We ran r2SCAN+rVV10 on orthorhombic Ca2 O4 Zr1 in Pbam and found that its net magnetization is 0.0 Bohr magnetons per atom.

When tetragonal Pd2 Zr1 in I4/mmm is calculated with DFT (r2SCAN), the mean atomic volume is 17 Å^3/atom.

We ran DFT-PBEsol on WC-type niobium nitride and found that its G is 226 GPa and its E-modulus is 555 GPa. When NbN (hexagonal epsilon-NbN, P63/mmc) is measured, the shear modulus is 200.5 GPa (ceramic, 300 K, ultrasonic interferometry). When NbN (hexagonal) is measured, the Young's modulus is 480 GPa.

We ran HSE06+D3 on Cu2SeCl in I-42d and found that its formation energy is -0.3 eV/atom.

When a dilute P solute in Hf5TaC4 in C2/m is calculated with DFT (r2SCAN), the enthalpy of solution of P substituting for C is -1.55 eV, the C-site substitutional solution enthalpy of P at solute saturation is 1.61 eV and the misfit volume of substitutional phosphorus on the carbon sublattice is 11.0 Å^3.

We ran DFT (r2SCAN) on a (11-1)-oriented surface of monoclinic O8 Pb1 Ti1 Zr2 in P2 and found that its NH3 adsorption energy (ΔE_ads) at a cationic metal or metalloid center is -1.49 eV.

We ran a hydrogen-like model (on r2SCAN's band mass) on zirconium at the bismuth position in orthorhombic bismuth oxysulfide (Bi2O2S) in Pnnm (remark: a hydrogen-like estimate) and found that its donor level below the CBM is 0.00 eV.

When Sr3LaMn2O8 in Amm2 is calculated with a learned potential, on slabs that it relaxed and DFT didn't, the ⟨γ⟩_Wulff (MLIP-relaxed slabs, not DFT-relaxed) is 1.104 J/m2, the relative area of the predominant {hkl} family on the equilibrium crystal shape (ECS), from MLIP-optimized slabs without DFT reoptimization is 38 %, the flatness of the Wulff construction from slabs optimized with a machine-learned interatomic potential and not with DFT is 1.14, the Wulff shape elongation (MLIP-relaxed slabs, no DFT relaxation) is 1.03 and the sphericity Ψ of the Wulff construction from slabs optimized with a machine-learned interatomic potential and not with DFT is 0.87.

When a (30-31)-oriented surface of hexagonal Ti2 Zr1 in P6/mmm is calculated with DFT (LDA), the specific surface energy is 2.2 J/m2.

We ran r2SCAN+rVV10, against HSE06's band edges on cobalt at the tellurium position in orthorhombic Ba1 S3 Te1 in Pnma and found that its donor level below the CBM is 1.91 eV, its acceptor ionization energy is 1.20 eV and its ionization energy of the deepest defect level, measured from the nearer band edge is 1.20 eV.

We ran DFT (r2SCAN) on interstitial helium in orthorhombic dicobalt silicide (Co2Si) in Pnma and found that its Eb of one added He atom is -5.06 eV, its effective volume of one added helium atom is 10.3 Å^3 and its change in total magnetic moment of the cell on adding one He atom is 0.74 Bohr magnetons.

We ran r2SCAN+rVV10 on La3AgSiSe7 in P63 and found that its formation energy is -1.7 eV/atom.

We ran DFT (r2SCAN) on hexagonal C1 La3 Sb1 in P6_3/mmc and found that its net magnetization is 0.2 Bohr magnetons per atom.

We ran DFT (r2SCAN) on the (110) surface of Mg4TeO7 in F-43m and found that its specific surface energy is 0.8 J/m2.

We ran DFT (r2SCAN) on hexagonal Ca1 Ge4 Rh6 in P-6m2 and found that its theoretical density is 9.29 g/cm^3, its decomposition energy ΔEd (compound minus competing phases) is -29 meV/atom, its cohesive energy Ec is 5.27 eV/atom and its D(EF) is 0.39 per eV per atom.

When orthorhombic Sb1 Se3 Y1 in Pnma is calculated with hybrid DFT (HSE06), the calculated band gap Eg is 1.7 eV.

When the (211) surface of La2Cu2Sn in P4/mbm is calculated with DFT (r2SCAN), the specific surface energy is 0.9 J/m2.

When monoclinic Ca6 O1 Si2 in P2_1/c is calculated with r2SCAN+rVV10, the elongation of the equilibrium crystal shape is 1, the equilibrium crystal shape (ECS) flatness is 1.021, the fraction of the Wulff shape covered by the predominant {hkl} family is 33 %, the area-averaged γ of the equilibrium crystal shape (ECS) is 0.74 J/m2, the formation energy of a 5 nm nanoparticle is -0.898 eV/atom and the Wulff shape sphericity Ψ is 0.91.

When monoclinic Ca1 F5 Ni1 in C2/c is calculated with DFT (r2SCAN), the G is 32 GPa and the E-modulus is 84 GPa.

We ran r2SCAN+rVV10 on AuIn5Se8 in P-42m and found that its net magnetization is 0.0 Bohr magnetons per atom.

We ran DFT (r2SCAN) on hexagonal C18 Hf36 Si17 Sn1 in P-6m2 and found that its net magnetization is 0.0 Bohr magnetons per atom.

We ran DFT (r2SCAN) on a (011)-oriented surface of orthorhombic sodium thiocyanate (NaSCN) in Pnma and found that its IP is 6.2 eV.

When cubic C1 Mg2 Sc6 in Fm-3m is calculated with r2SCAN+rVV10, the net magnetization is 0.1 Bohr magnetons per atom.

When monoclinic In1 Ni6 Zn3 in P2_1/m is calculated with r2SCAN+rVV10, the formation energy is -0.2 eV/atom.